DFT results

According to rev-vdW-DF2, ordered W₀.₅Mo₀.₅STe in P3m1, no. 156 (remark: doubtful: it includes the strain energy of another functional's geometry) has an energy of formation of -0.48 eV/atom. According to rev-vdW-DF2, WMoSTe3 in P3m1 (-2% uniaxial strain along [11-20]) has a lattice constant a of 3.428 Å, a lattice constant c of 13.72 Å, a density of 8.362 g/cm³, a mean distance to the nearest neighbour of 2.624 Å, a shortest distance from S to its first shell of neighbours of 2.448 Å and a longest distance from S to its first shell of neighbours of 2.465 Å. At the WC level, AgAlS2 in R3m shows an energy of formation of -0.72 eV/atom. At the r2SCAN level, Ga6PAs5 in P3m1 (+1.2% biaxial strain in the (10-10) plane) shows a hole mass (harmonic mean over directions) of 0.148 m_e, an energy relative to the unstrained cell of 3.111 meV/atom and a mean in-plane stress, positive in tension of 1.935 GPa. According to r2SCAN, GaInO₃ in R32, no. 155 (uniaxial strain ∥ [0001]: -0.75%) has a volume of 11.2 Å³/atom. Experiment gives unstrained GaInO3 (P63/mmc) a volume of 11.42 Å³/atom (diffraction). According to PBEsol, ordered Hf₀.₅Zr₀.₅C in R3̄m, no. 166 (sheared by +1.12% between the [11̄00] and [112̄0] axes) has a density of states within about 0.2 eV of the Fermi level of 0.150 states/eV per atom, an energy relative to the unstrained cell of 0.899 meV/atom, a shear stress of 2.042 GPa and a mean Fermi velocity of 5.849 10⁵ m/s. According to LDA, Zn₃InScO₆ in R3m, no. 160 has a hole mass (harmonic mean over directions) of 1.531 m_e. According to r2SCAN, InGa3Al2N6 in Cm (+2% biaxial strain in the (001) plane) has a lattice constant a of 17.14 Å, a lattice constant b of 3.272 Å, a lattice constant c of 5.151 Å, a density of 5.311 g/cm³, a mean distance to the nearest neighbour of 1.941 Å and a shortest distance from Ga to its first shell of neighbours of 1.922 Å. According to MACE-MPA-0 (machine-learned potential), Cd₂LaTaN₄ in I4̄m2, no. 119 (under 6 GPa pressure) has a volume of 13.8 Å³/atom. At the SevenNet-l3i5 (machine-learned potential) level, ZrS in P4/nmm, no. 129 (under biaxial strain of -0.75% in the (001) plane) shows an energy relative to the unstrained cell of 1.579 meV/atom and a mean in-plane stress, positive in tension of -1.966 GPa. At the PBE level, MoRe in Pm3̄m, no. 221 (under 16 GPa pressure) shows a lattice constant a of 3.087 Å, a density of 15.92 g/cm³ and a mean distance to the nearest neighbour of 2.674 Å. At the HSE06@PBE level, HfZrSi2O8 in C222 (+0.5% uniaxial strain along [100]) shows a computed smallest direct gap of 5.488 eV.